Calculated properties

## ordered AlAs₀.₇₅Sb₀.₂₅ (Amm2)
DFT-LDA results
V/N: 23.8 Å³ per atom

## delta′-LiAl₃ (Pm3̄m)
CHGNet 0.3.0 (machine-learned potential) results
remark: without LO-TO splitting
ω_max(Γ): 325 cm-1

## MnCo₂NiAl₄ (Pmmm), P4/mmm ordered phase
DFT (PBE) results
magnetic moment per atom: 0.12 μB per atom

## LuSiGeNbO₈ (I4̄m2)
optB88-vdW results
calculated electronic band gap: 3.11 eV

## ordered Sn₀.₅Ge₀.₅ (P6₃mc)
DFT-LDA results
remark: without LO-TO splitting
ω_max(Γ): 241 cm-1

## Mo₂Ta₂TiSe₁₀ (P3m1)
rev-vdW-DF2 results
ρ_calc: 7.324 g/cm3
average distance from each atom to its closest neighbor: 2.575 Å
a: 3.417 Å
unit-cell parameter c: 31.20 Å
average distance from the Mo site to its 6 nearest neighbors: 2.571 Å

## GaAl4P5 (Imm2)
PBE0@PBE results
calculated electronic band gap: 2.86 eV

## SnSi4C5 (Imm2)
DFT (PBEsol) results
first-shell Sn bond distance (max.): 2.151 Å

## IrRu3 (R-3m)
DFT-LDA results
remark: doubtful: it includes the strain energy of another functional's geometry
formation energy from the elements: 0.09 eV per atom

## InSbS3, sheet
AM05 results
calculated minimum vertical band gap: 1.839 eV

## Li₈HfO₆ (R3̄), (0001)-plane biaxial strain: +2%, cell clamped out of plane
DFT (PBE) results
directionally averaged hole effective mass (harmonic mean): 1.248 mₑ
elastic strain energy: 4.435 meV atom⁻¹
mean in-plane stress (negative in compression): 4.338 GPa

## cubic perovskite yttrium orthoaluminate
AM05 results
V/N: 9.9 Å³ per atom
observed: YAlO3 (P63/mmc): volume 12.34 Å³/atom (diffraction)

## Sb₂Te₃ (antimony telluride) (R3̄m)
PBE+D3(BJ) results
bulk elastic modulus: 40 GPa
observed: bulk modulus 40 GPa (equation of state with B' = 4.0)

## PbO (lead(II) oxide) (Fm3̄m)
DFT-LDA results
remark: doubtful: it includes the strain energy of another functional's geometry
formation energy from the elements: -1.10 eV per atom
observed: PbO (red, II, P4/nmm): formation enthalpy -52.4 kcal/mol

## NaNbCl6, sheet
DFT (PBEsol) results
E_vac − E_VBM: 7.65 eV

## TaMoN₂ (P6̄m2)
r2SCAN meta-GGA results
near-Fermi-level density of states (DOS, window half-width ≈ 0.2 eV): 0.466 states/eV per atom
mean Fermi velocity ⟨v_F⟩: 4.602 10⁵ m/s